zinc-blende CdTe in F-43m by PW91 => V/N 36.6 Å3/atom [experiment: volume = 34.01 Å³/atom (diffraction)]